Calculated properties

Calculations on a substitutional Sn impurity at the Al site in Al1 Cd1 In1 O4 (R3m) (1 in every 4 substituted) with DFT-PBE yield a calculated widest gap in the density of states around EF of 0.516 eV and a calculated energy separation between the highest filled and lowest empty states of 0.000 eV.

Calculations on the (001) Cu1 O4 Sr2 surface (I4/mmm) (18.6 Å thin film) with DFT-PBE yield a calculated bandgap of 0.00 eV.

Calculations on a freestanding sheet of Cr1 Ni1 O4 (C2/m) (layer number N = 1) with PBE+D3(BJ) yield a total magnetic moment per atom of 0.33 μ_B/atom.

Calculations on S4 Sn1 Zr1 (P2/m) with r²SCAN+rVV10 yield a cell length a of 5.916 Å, a b-axis lattice constant of 3.657 Å, a unit-cell parameter c of 6.419 Å, a ρ_calc of 4.046 g/cm3, a mean nearest-neighbor separation of 2.556 Å and a lattice parameter β (conventional cell) of 91.54 deg.

With DFT-PBEsol, we obtain for Al substituting for Sn in SnPb2Se2Te (C2/m) (1 in 5) (remark: doubtful) a substitution energy of -0.13 eV.

Calculations on Cu with DFT-r2SCAN yield an average volume per atom of 11.4 Å³/atom. In experiments on it, the volume is 11.81 Å³/atom (diffraction).

Calculations on C2 Si1 Ta1 (P3m1) with SevenNet-l3i5 (machine-learned potential) yield a bulk modulus B of 196 GPa.

With HSEsol, we obtain for a neutral Cr vacancy in CaCrF4 (I4/mcm) (24-atom cell) a calculated widest gap in the density of states around EF of 2.910 eV, a calculated energy separation between the highest filled and lowest empty states of 2.910 eV, a cell spin magnetic moment of 10 μB and a maximum spin magnetic moment on a single atom of 3.734 μB.

Calculations on Br2 Ga1 Ni1 S2 (Pmm2) with rVV10 yield a density of states within about 0.4 eV of the Fermi energy of 0.431 states/eV per atom and a maximum spin magnetic moment on a single atom of 0.000 μB.

With MACE-MPA-0 (machine-learned potential), we obtain for a substitutional O impurity at the C site in rock-salt HfC (1 in every 16 substituted) a substitution energy of -3.97 eV.

Calculations on the (001) surface of ε-FeSi (P213) (20.0 Å film) with DFT-PBEsol (remark: doubtful) yield a work function Φ of 4.66 eV.

Calculations on the (100) surface of SrSbBr (Fdd2) (4.9 Å film) with PBE0@PBE (remark: doubtful: the cells may differ in a second way, such as a distortion that only some of them made, so their differences needn't come from the stated change) yield a calculated bandgap of 1.50 eV.